{"formula": "Pd₂In", "sg": "R3m, #160", "xc": "r²SCAN", "remark": "doubtful", "⟨v_F⟩ [10⁵ m/s]": 6.688}
{"formula": "Ni₂GeO₆", "sg": "C2/m, #12", "xc": "r2SCAN+rVV10", "a-axis lattice constant [angstrom]": 11.89, "b [angstrom]": 2.807, "c [angstrom]": 5.519, "ρ_calc [g/cm^3]": 5.259, "avg. NN distance r_NN [angstrom]": 1.863, "conventional-cell β [degrees]": 101.4}
{"formula": "HfCuGeSi", "sg": "P4/nmm, #129", "xc": "HSEsol", "theoretical bandgap energy [eV]": 0.0}
{"formula": "Rh₂InSn₃", "sg": "Fmm2, #42", "xc": "r²SCAN", "volume per atom [Å³ per atom]": 20}
{"formula": "CaAu3SnGe", "sg": "P-6m2", "xc": "LDA", "remark": "doubtful: it includes the strain energy of another functional's geometry", "formation enthalpy [eV/atom]": -0.3}
{"formula": "ordered Zr₀.₂₅Ti₀.₂₅Hf₀.₅O₂", "sg": "C222, #21", "xc": "GAM", "theoretical bandgap energy [eV]": 2.9}
{"formula": "ordered Ca₃In₀.₅Ga₀.₅O", "sg": "Fm3̄m, #225", "xc": "r2SCAN+SOC", "DOS near E_F (about ±0.2 eV) [states/eV per atom]": 0.658}
{"formula": "ordered MgPb₂Te₀.₅S₀.₅Se₂", "sg": "C2/m, #12", "xc": "HISS", "theoretical direct gap E_g,dir [eV]": 1.090, "directionally averaged hole effective mass (harmonic mean) [mₑ]": 0.205}
{"formula": "Y₃AlSb₄", "sg": "R3m, #160", "xc": "BLYP", "theoretical bandgap energy [eV]": 0.7}
{"formula": "Ag₃Pt₅", "sg": "Amm2, #38", "xc": "PET-OMAD-S (machine-learned potential)", "volume per atom [Å³ per atom]": 16}
{"formula": "PtAu", "sg": "R3̄m, #166", "xc": "BEEF-vdW", "DOS near E_F (about ±0.2 eV) [states/eV per atom]": 0.590, "⟨v_F⟩ [10⁵ m/s]": 6.401}
{"formula": "Zr5Cr", "sg": "Cmmm", "xc": "PBEsol+SOC", "DOS near E_F (about ±0.2 eV) [states/eV per atom]": 1.596, "largest local spin magnetic moment μ_spin [μ_B]": 1.950, "maximum on-site orbital magnetic moment (absolute value) [μ_B]": 0.041}
{"formula": "CdZrCu₄", "sg": "F4̄3m, #216", "xc": "PET-OMat-S (machine-learned potential)", "longitudinal acoustic velocity (polycrystalline average) [km s⁻¹]": 4.697, "v_t (polycrystal) [km s⁻¹]": 2.513, "Debye temperature (elastic) [K]": 341.6}
{"formula": "Sb₂Se₂Te", "sg": "R3̄m, #166", "xc": "MACE-MPA-0+D3(BJ) (machine-learned potential)", "remark": "without LO-TO splitting", "highest-frequency Γ mode without LO–TO splitting [1/cm]": 199}
{"formula": "WC-type NbN", "sg": "P-6m2", "case": "at 2.5 GPa", "xc": "PET-OMAD-S (machine-learned potential)", "bulk modulus K [GPa]": 307, "expt.": "NbN (hexagonal epsilon-NbN, P63/mmc) at ambient pressure: bulk modulus 360 GPa (powder, synchrotron XRD in diamond-anvil cell)"}
{"formula": "ordered Nb₂.₅Ta₀.₅Ir", "sg": "P4̄m2, #115", "xc": "LAK", "remark": "doubtful: it includes the strain energy of another functional's geometry", "formation enthalpy [eV/atom]": -0.6}
{"formula": "NaSrScF₆", "sg": "P312, #149", "xc": "PET-MAD-S 1.6 (machine-learned potential)", "remark": "without LO-TO splitting", "highest-frequency Γ mode without LO–TO splitting [1/cm]": 509}
{"formula": "SnTeS₄", "sg": "P2/m, #10", "xc": "PBE0", "theoretical bandgap energy [eV]": 2.0}
{"formula": "Li₆NO₅I", "sg": "F4̄3m, #216", "xc": "WC", "formation enthalpy [eV/atom]": -1.6}
{"formula": "CaMg₅As₄", "sg": "P3̄m1, #164", "case": "biaxially strained by -1.5% in the (101̄0) plane", "xc": "optB88-vdW", "elastic strain energy [meV atom⁻¹]": 2.843, "direction-averaged in-plane stress σ_ip (positive for tension) [GPa]": -1.518}
{"formula": "Sr₂ZnSi", "sg": "Amm2, #38", "xc": "HSE06", "formation enthalpy [eV/atom]": -0.3}
{"formula": "MgAl₅", "sg": "P6̄2m, #189", "xc": "PET-OMat-S (machine-learned potential)", "formation enthalpy [eV/atom]": 0.0}
{"formula": "hexagonal diamond Si", "sg": "P63/mmc", "xc": "GFN1-xTB (tight binding)", "volume per atom [Å³ per atom]": 22, "expt.": "Si (Fd-3m): volume 20.02 Å³/atom (diffraction)"}
{"formula": "Ti2GaN", "sg": "R-3m", "case": "at 20 GPa", "xc": "PET-OMAD-S (machine-learned potential)", "remark": "without LO-TO splitting", "highest-frequency Γ mode without LO–TO splitting [1/cm]": 695}
{"formula": "TlSnBr₃", "sg": "R3̄, #148", "case": "at the lattice parameters of TlSnCl₃", "xc": "r2SCAN0", "theoretical bandgap energy [eV]": 3.9}
{"formula": "CoAsTe", "sg": "Pmn2₁, #31", "xc": "GGA-PBEsol", "lowest ω_opt(Γ) (< 0 if imaginary) [1/cm]": 118.8, "total EPC strength λ": 0.095, "electron mean free path (EMFP) at 300 K [nm]": 20.81}
{"formula": "HfNbCN", "sg": "R3m, #160", "xc": "GGA-PBEsol", "volume per atom [Å³ per atom]": 11}
{"formula": "PbGe₂Si₃N₈", "sg": "R3̄m, #166", "xc": "LDA", "directionally averaged hole effective mass (harmonic mean) [mₑ]": 0.924, "G_VRH [GPa]": 185.3, "Hill Young's modulus E_H [GPa]": 440.9, "C11 [GPa]": 523.4, "C12 [GPa]": 122.3}
{"formula": "HfTiMnPt", "sg": "P4mm, #99", "xc": "PET-OMat-S (machine-learned potential)", "G_VRH [GPa]": 56.91, "Hill Young's modulus E_H [GPa]": 153.6, "C11 [GPa]": 255.0, "C12 [GPa]": 106.2, "C13 [GPa]": 142.4, "C33 [GPa]": 243.6}
{"formula": "ordered W₀.₅Mo₀.₅N", "sg": "Amm2, #38", "xc": "GGA-PBEsol", "lowest ω_opt(Γ) (< 0 if imaginary) [1/cm]": 106.3}
{"formula": "Ga2B4As3Bi3", "sg": "P3m1", "xc": "HSE06", "theoretical bandgap energy [eV]": 0.2}
{"formula": "HfPd₆Zn", "sg": "P4/mmm, #123", "case": "+1.5% biaxial strain parallel to (001), zero out-of-plane strain", "xc": "GGA-PBEsol", "DOS near E_F (about ±0.2 eV) [states/eV per atom]": 0.834, "elastic strain energy [meV atom⁻¹]": 8.099, "direction-averaged in-plane stress σ_ip (positive for tension) [GPa]": 5.535}